Computed values

NbMnSi2 (P2_1, No. 4), (001) slab, slab thickness = 9.5 Å; DFT-PBEsol; electronic density of states near the Fermi level (within about 0.2 eV): 0.666 states/eV per atom; spin polarization ratio near the Fermi energy: -4.70 %; largest local magnetic moment (spin contribution): 2.304 μ_B
FeS, sheet; DFT (LDA); electronic density of states near the Fermi level (within about 0.4 eV): 0.530 states/eV per atom
SnSiC2 (P6_3mc, No. 186); MACE-MPA-0 (machine-learned potential); E_f: 0.37 eV per atom
GaAl2Sb3 (P3m1), neutral Sb-on-Al antisite (site 4 of 4), 36-atom cell; DFT (r2SCAN) (remark: doubtful); total magnetic moment per cell: 0.123 μ_B; largest local magnetic moment (spin contribution): 0.018 μ_B
TiZrN (Pmn2_1, No. 31), (100) slab, slab thickness = 6.3 Å; DFT-PBE (remark: doubtful: it includes the strain energy of another functional's geometry); E_surf: 2.38 J m-2
PbFe3Hf3Ge2 (P-62m, No. 189); DFT-PBE; electronic density of states near the Fermi level (within about 0.4 eV): 0.737 states/eV per atom
ScCuBa2O4 (P4/mmm, No. 123), neutral Cu-site vacancy, vs. pure elements, 32 atoms/cell; SevenNet-l3i5 (machine-learned potential); E_form: 1.58 eV
ZrN (P6_3/mmc, No. 194); DFT-PBEsol; cell volume per atom: 11.8 A^3/atom [measured: ZrN (Fm-3m): volume = 11.99 Å³/atom (diffraction)]